Calculated properties

HfVSe4 (#164), under biaxial strain of +2% in the (0001) plane, other dimensions fixed by PBE+D3(BJ) => D(E) averaged from about 0.4 eV below to about 0.4 eV above EF 0.478 states/eV per atom, spin polarisation near the Fermi level 67.97 %, maximum local spin moment 1.291 μB, strain-induced change in total energy 6.530 meV/atom, average in-plane stress (tensile positive) 2.368 GPa
TiPt6Si6 (#191), under an applied pressure of 10 GPa by DFT-PBEsol (remark: doubtful) => D(E) averaged from about 0.4 eV below to about 0.4 eV above EF 0.522 states/eV per atom
MnCoSi (#62) by DFT-PBEsol => D(E) averaged from about 0.4 eV below to about 0.4 eV above EF 0.736 states/eV per atom, spin polarisation near the Fermi level -18.18 %, maximum local spin moment 2.718 μB [expt.: ordered moment 2.2 μB (powder, for Mn, neutron diffraction)]
ordered Si0.25Ge1.75Mo (#6), under biaxial strain of +4.5% in the (001) plane, other dimensions fixed by DFT-r2SCAN => D(E) averaged from about 0.4 eV below to about 0.4 eV above EF 0.159 states/eV per atom, strain-induced change in total energy 69.17 meV/atom, average in-plane stress (tensile positive) 14.45 GPa
VW2MoSi8 (#10), biaxial ε∥ = +2%, (010) plane by DFT-r2SCAN => D(E) averaged from about 0.4 eV below to about 0.4 eV above EF 0.245 states/eV per atom, strain-induced change in total energy 17.79 meV/atom, average in-plane stress (tensile positive) 10.29 GPa
MnGa4 (#229) by DFT-PBE (remark: doubtful) => D(E) averaged from about 0.4 eV below to about 0.4 eV above EF 0.357 states/eV per atom
ordered Ru2Si0.25Ge0.75 (#187) by optB88-vdW (remark: doubtful: the average over energy may be far from the value at the Fermi level itself, and can even change the other way) => D(E) averaged from about 0.4 eV below to about 0.4 eV above EF 1.253 states/eV per atom
WPO5 (Pnma) by DFT-PBEsol (remark: doubtful) => D(E) averaged from about 0.4 eV below to about 0.4 eV above EF 0.366 states/eV per atom
Pt8In2As (#123) by rev-vdW-DF2 => D(E) averaged from about 0.4 eV below to about 0.4 eV above EF 0.411 states/eV per atom
Hf5ZrN6 (#187), biaxial ε∥ = -1.2%, (11-20) plane by DFT-PBE => D(E) averaged from about 0.4 eV below to about 0.4 eV above EF 0.234 states/eV per atom, strain-induced change in total energy 6.551 meV/atom, average in-plane stress (tensile positive) -7.360 GPa
RhCo2 (P-6m2) by WC => D(E) averaged from about 0.4 eV below to about 0.4 eV above EF 1.144 states/eV per atom, spin polarisation near the Fermi level -26.21 %, maximum local spin moment 1.966 μB
ordered Ta2.5Nb2.5Si3 (#82) by DFT (LDA) => D(E) averaged from about 0.4 eV below to about 0.4 eV above EF 0.402 states/eV per atom
ordered PtGe0.25Si0.75 (#36), biaxial ε∥ = +0.5%, (001) plane by DFT-r2SCAN => D(E) averaged from about 0.4 eV below to about 0.4 eV above EF 0.247 states/eV per atom, strain-induced change in total energy 0.619 meV/atom, average in-plane stress (tensile positive) 1.401 GPa
ordered Ta0.25Nb0.75Co3 (#25), uniaxial [010] strain of -1.2% by DFT (LDA) => D(E) averaged from about 0.4 eV below to about 0.4 eV above EF 1.114 states/eV per atom
IrPt3Ni4Si8 (#6) by DFT (LDA) => D(E) averaged from about 0.4 eV below to about 0.4 eV above EF 0.270 states/eV per atom
Co3Ni5B4 (#38) by DFT-PBE => D(E) averaged from about 0.4 eV below to about 0.4 eV above EF 0.891 states/eV per atom, spin polarisation near the Fermi level -29.23 %, maximum local spin moment 0.741 μB